Calculated properties

crystal, space group, functional, bulk modulus B [GPa], experiment
rhombohedral Co3Ni2, "R-3m, #166", r2SCAN, 218, -
tetragonal YSc2Mg2, "I4/mmm, #139", PBEsol, 48, -
tetragonal potassium tetraperoxotantalate, "I-42m, #121", PBEsol, 34, -
triclinic Sr4ZrN4, "P-1, #2", r2SCAN, 73, -
monoclinic KBi5Nb4O18, "Cm, #8", r2SCAN+rVV10, 66, -
tetragonal BaAgSF, "P4/nmm, #129", r2SCAN+rVV10, 62, -
cubic Zr4Zn2N, "Fd-3m, #227", r2SCAN, 136, -
AgV2O6, P-1, r2SCAN+U, 100, -
orthorhombic strontium plumbate, "Pnma, #62", r2SCAN+rVV10, 96, -
Rb2LiPO4, Cmc21, r2SCAN+rVV10, 45, -
Mg2HgTe3, Imm2, r2SCAN+rVV10, 40, -
cubic potassium fluorohafnate, "Fm-3m, #225", r2SCAN, 18, -
Ag3TeSe4, Cmmm, r2SCAN+rVV10, 75, -
half-Heusler LiMgBi, -, r2SCAN, 35, -
Ag3AuTe2, I4132, r2SCAN+rVV10, 53, "bulk modulus = 52 GPa (cubic petzite, powder, high-pressure XRD)"
tetragonal Cu3SbTe4, "I-42m, #121", r2SCAN+rVV10, 57, -